Calculations on LaSb5O12 (space group R-3m) (-1.2% biaxial strain in the (0001) plane) with HSEsol yield a computed band gap of 4.5 eV.
Experimentally, SiC (P63mc) has a band gap of 3.3 eV (2H). Calculations on wurtzite silicon carbide with LAK yield a computed band gap of 3.2 eV.
With HSEsol, we obtain for a sheet of WSSe a computed band gap of 2.4 eV.
In experiments on unstrained MgSiN2 (Pna21), the band gap is 5.6 eV (X-ray emission and absorption). Calculations on MgSiN2 (space group R3m) (-1.5% biaxial strain in the (0001) plane) with HSE06@PBE yield a computed band gap of 3.0 eV.
Calculations on ordered W<sub>0.5</sub>Mo<sub>0.5</sub>Se<sub>0.75</sub>Te<sub>1.25</sub> (space group Pm) ([010] axis strained uniaxially by +1.5%) with r²SCAN+rVV10 yield a computed band gap of 0.0 eV.
With HSE03, we obtain for a sheet of InTaPBr (using the TaInPI cell parameters) a computed band gap of 0.0 eV.
With PW91, we obtain for Zr<sub>2</sub>HfCN<sub>2</sub> (space group I4mm) ((001)-plane biaxial strain: +2.4%, cell clamped out of plane) a computed band gap of 0.0 eV.
Calculations on Pb<sub>4</sub>Zn<sub>4</sub>CoY<sub>2</sub> (space group Pmm2) (biaxially strained by +2% in the (010) plane) with LDA yield a computed band gap of 0.0 eV.
With HSE06@PBE, we obtain for RbNaH4N2 (space group Pm) (at 3 GPa) a computed band gap of 3.2 eV.
Experimentally, CdSiO3 (P21/c) has a band gap of 5.1 eV (powder, 10 K, synchrotron UV-VUV luminescence excitation edge). With B3LYP, we obtain for cadmium metasilicate (CdSiO<sub>3</sub>) (space group Cm) a computed band gap of 1.5 eV.
Calculations on CoNaCs<sub>2</sub>F<sub>6</sub> (space group R-3m) with PBE0 yield a computed band gap of 4.7 eV.
Calculations on Ag2TaNbO6 (space group C2) with revPBE yield a computed band gap of 1.6 eV.